PBE0 gives scandium orthotantalate (ScTaO<sub>4</sub>) (Cmmm, orthorhombic) (-1.2% (001) biaxial strain) a calculated smallest direct gap of 4.854 eV.

LDA gives zinc-blende tin monocarbide (F-43m, cubic) a calculated smallest direct gap of 0.760 eV.

PBE+D3(BJ) gives HfSSe (R3m, rhombohedral) (-1.2% [1-100] uniaxial strain) (remark: doubtful: the gap is so narrow that the bands may be crossed or inverted) a calculated smallest direct gap of 0.971 eV.

GW (G0W0 from LDA) gives layered hexagonal AlN (P63/mmc) a calculated smallest direct gap of 4.981 eV. Measurements on AlN (F-43m) find a smallest direct gap of 5.93 eV (film, spectroscopic ellipsometry).

GLLB-SC gives Ba<sub>2</sub>TiSnO<sub>6</sub> (Fm-3m, cubic) ((001) in-plane biaxial strain of +2.4%, no out-of-plane cell relaxation) a calculated smallest direct gap of 4.710 eV.

HSE06 predicts that cubic LaAlO3 (Pm-3m) has a calculated smallest direct gap of 5.024 eV. Experiment gives LaAlO3 (R-3c) a band gap of 5.6 eV (single crystal, optical measurement).

HSE06+D3(BJ)+SOC predicts that SrCaAsI (Pmm2, orthorhombic) has a calculated smallest direct gap of 1.719 eV.

HSE06 gives wurtzite magnesium monoxide a calculated smallest direct gap of 4.981 eV. In the lab, MgO (rock-salt, Fm-3m) shows a band gap of 7.8 eV (approximate).

SCAN predicts that ordered AgTa<sub>0.5</sub>Nb<sub>0.5</sub>O<sub>3</sub> (R-3, rhombohedral) has a calculated smallest direct gap of 1.804 eV.

GW (G0W0 from PBE) gives Ga<sub>3</sub>P<sub>2</sub>As (P3m1, trigonal) a calculated smallest direct gap of 2.261 eV.

HSE06@PBE predicts that orthorhombic tridymite (silicon(IV) oxide) (C222<sub>1</sub>, orthorhombic) (+2% (001) biaxial strain) has a calculated smallest direct gap of 7.210 eV. Experimentally, unstrained SiO2 (P42/mnm) has an optical gap of 8.75 eV (single crystal, 290 K, optical absorption threshold).

r²SCAN gives lithium aluminium oxide (LiAlO<sub>2</sub>) (R-3m, rhombohedral) a calculated smallest direct gap of 4.478 eV.

r2SCAN+D3(BJ) predicts that ordered CuIn<sub>0.5</sub>Al<sub>0.5</sub>S<sub>2</sub> (I-4, tetragonal) (in the Cu<sub>2</sub>InAlSe<sub>4</sub> lattice) has a calculated smallest direct gap of 0.562 eV.

HSE06@PBE predicts that InAlO3 (R3c) has a calculated smallest direct gap of 4.031 eV.

PBE0@PBE predicts that orthorhombic zinc germanium dinitride has a calculated smallest direct gap of 3.606 eV. Experiment gives it a band gap of 3.3 eV (approximate value).

HSE06 predicts that MgLaLuO<sub>4</sub> (I4mm, tetragonal) has a calculated smallest direct gap of 4.490 eV.

HSE06 gives ZnScAlO4 (Imma) (on the lattice of ZnGaAlO4) a calculated smallest direct gap of 5.715 eV.

GW (G0W0 from LDA) gives titanium orthosilicate (TiSiO<sub>4</sub>) (Cmmm, orthorhombic) (+0.8% (001) biaxial strain) a calculated smallest direct gap of 2.782 eV.

PBE0@PBE gives a free-standing 2D crystal of Bi<sub>2</sub>STe<sub>2</sub> a calculated smallest direct gap of 2.344 eV.

HSE06 predicts that marcasite FeS2 (Pnnm) (+2% biaxial strain in the (001) plane, other dimensions held) has a calculated smallest direct gap of 2.638 eV.

PBEsol predicts that ordered Mo<sub>0.75</sub>W<sub>0.25</sub>S<sub>1.25</sub>Se<sub>0.75</sub> (P3m1, trigonal) ((0001) in-plane biaxial strain of +1.6%, no out-of-plane cell relaxation) has a calculated smallest direct gap of 1.212 eV.

HSE06+D4 predicts that SrCaO2 (R-3m) (-1.2% uniaxial strain along [0001]) has a calculated smallest direct gap of 5.190 eV.

PBE0@PBE predicts that ordered Hf<sub>0.5</sub>Zr<sub>0.5</sub>O<sub>2</sub> (Pc, monoclinic) (+1% [100] uniaxial strain) has a calculated smallest direct gap of 6.468 eV.

HSE06 gives Mg3CdO4 (P2/m) a calculated smallest direct gap of 3.332 eV.

HSE06@PBE predicts that a sheet of Ba5SnO6 has a calculated smallest direct gap of 1.600 eV.

HSE06@PBE predicts that α-Hg<sub>3</sub>S<sub>2</sub>Cl<sub>2</sub> (under 4 GPa pressure) has a calculated smallest direct gap of 3.079 eV. As measured, Hg3S2Cl2 (I213) at ambient pressure has an optical gap of 3.2 eV.

HSE06 gives sulvanite-type copper tantalum sulfide (P-43m, cubic) (in the Cu<sub>3</sub>TaSe<sub>4</sub> lattice) a calculated smallest direct gap of 3.491 eV.

HSE06 predicts that GaAl<sub>2</sub>B<sub>2</sub>As<sub>5</sub> (Imm2, orthorhombic) has a calculated smallest direct gap of 1.136 eV.

PBE gives Ba<sub>4</sub>HfO<sub>6</sub> (R-3c, rhombohedral) (+0.5% (0001) biaxial strain) a calculated smallest direct gap of 3.193 eV.

HSE06 predicts that SnSi<sub>5</sub> (C2/m, monoclinic) has a calculated smallest direct gap of 0.698 eV.

LDA gives bismuth oxyselenide (Bi<sub>2</sub>O<sub>2</sub>Se) (I4/mmm, tetragonal) (under 1.5 GPa pressure) a calculated smallest direct gap of 1.292 eV.

PBE predicts that ZnAs (Pbca) (remark: doubtful: the k-points may have missed a band edge, or a crossing of bands) has a calculated smallest direct gap of 0.615 eV.